formula	symmetry	system	functional	result	lab value
BiInSeS2	Pnma	-	HSE06	volume 26.0 Å³ per atom	-
AcVO3	Pm-3m	-	r2SCAN+rVV10	largest atomic moment 1.36 μB; magnetisation 0.00 T; size of the spin polarisation at Fermi level 0.00 %; lead of parallel spins over the best other order -91 meV per magnetic atom	-
TiS3	P2_1/m	-	rev-vdW-DF2	volume 18.4 Å³ per atom	volume 18.12 Å³/atom (293 K, diffraction)
MnRh	Pm-3m	(110) surface	RPBE	adsorption energy of O by RPBE -0.237 eV	-
α-GaAsO4	-	-	r²SCAN	volume 13.8 Å³ per atom	volume 13.61 Å³/atom (173 K, diffraction)
Ba4Bi2O	I4mm	-	DD-RSH-CAM	theoretical band gap by DD-RSH-CAM 1.16 eV	-
TaNi2TeSe	Pnma	neutral Se vacancy, μ_Se at the Se-rich limit	r2SCAN+rVV10	formation energy 2.71 eV	-
defect chalcopyrite CdGa2Se4	-	-	DD-r2SCANH with spin-orbit coupling	theoretical band gap 2.67 eV	band gap 2.43 eV (defect chalcopyrite, 298 K)
CaSiP2	P41212	B on Si's site	r2SCAN, against HSE06's band edges	defect's donor level, below the conduction-band bottom 0.89 eV; defect's deepest level, from the nearer band edge 0.83 eV; dopant acceptor level above the valence-band top 0.83 eV	-
ZnTe	-	NSP calculation	r2SCAN+rVV10	formation energy -0.53 eV per atom	ZnTe (F-43m): formation enthalpy -30 kcal/mol (298 K)
CaCd3O4	Cmmm	-	r2SCAN+rVV10	net magnetic moment 0.00 μB per atom	-
ordered In1.75Ga0.25O3	C2/c	-	HSE06	theoretical least direct gap 2.72 eV; theoretical band gap with spin-orbit coupling 2.69 eV; density 7.01 g/cm³; energy above competing phases 22 meV/atom	-